DFT results

compound  symmetry  system  expt.  method  remark  result
ScSbSeTe2  -  sheet  -  LDA  -  average two-dimensional elastic modulus E$_{2D}$ 65.95 N/m
Al$_{2}$NP  P-4m2  -  -  MACE-MPA-0 (machine-learned potential)  -  G$_{H}$ 52.54 GPa; E$_{VRH}$ 138.4 GPa; elastic tensor component C$_{11}$ 180.9 GPa; elastic tensor component C$_{12}$ 79.03 GPa; elastic tensor component C$_{13}$ 111.4 GPa; elastic tensor component C$_{33}$ 178.4 GPa
ordered AlP$_{0.5}$As$_{0.5}$  P3m1  lattice parameters set to Ga$_{2}$PAs values  -  r²SCAN+D3(BJ)  -  harmonic mean of the directional hole effective masses 0.364 m0
Cs2FeCl4  I4/mmm  -  -  SevenNet-l3i5 (machine-learned potential)  without LO-TO splitting  highest Γ-point phonon frequency 228 cm^-1
ordered Al$_{0.75}$In$_{0.25}$N  Pm-3m  under 3 GPa pressure  -  PBEsol+D3(BJ)  -  calculated band-gap energy 2.00 eV
rock-salt ZrN  Fm-3m  -  -  optB88-vdW  without LO-TO splitting  highest Γ-point phonon frequency 474 cm^-1
SrCaSn2O6  P4/mmm  -  -  LDA+U  -  CBM effective mass 0.23 m0
ordered NbAs$_{0.5}$P$_{0.5}$  Imm2  -  -  optB88-vdW  doubtful  electronic DOS in a window of about ±0.2 eV centered on the Fermi energy 0.206 states/eV per atom
PbGe$_{3}$Si$_{2}$N$_{8}$  Pm  -3.6% uniaxial strain parallel to [010]  -  PBE+D3  doubtful  harmonic mean of the directional hole effective masses 1.558 m0
ordered W$_{0.75}$Mo$_{0.25}$Se$_{2}$  Pmm2  ε$_{biax}$ = +1.5% in the (010) plane  -  GFN1-xTB (tight binding)  doubtful  CBM effective mass 0.96 m0
RuPtS4  Cmmm  -  -  PBE  -  atomic volume 18.5 Å^3/atom
HgY  Pm-3m  -  volume 24.92 Å³/atom (diffraction)  r2SCAN  -  atomic volume 25.5 Å^3/atom
AgCoO$_{2}$  R-3m  -  -  PBE+U  without LO-TO splitting  highest Γ-point phonon frequency 575 cm^-1
InAl$_{2}$PAs$_{2}$  I-4m2  -  -  SevenNet-0 (machine-learned potential)  -  atomic volume 24.3 Å^3/atom
RhNi$_{2}$Cu  Cmmm  -  -  LDA  -  electronic DOS in a window of about ±0.2 eV centered on the Fermi energy 1.531 states/eV per atom; average Fermi velocity 2.360 10⁵ m/s; maximum local spin moment 0.121 Bohr magnetons
TiCoGeSi3  C2  -  -  SevenNet-l3i5 (machine-learned potential)  -  bulk elastic modulus 144 GPa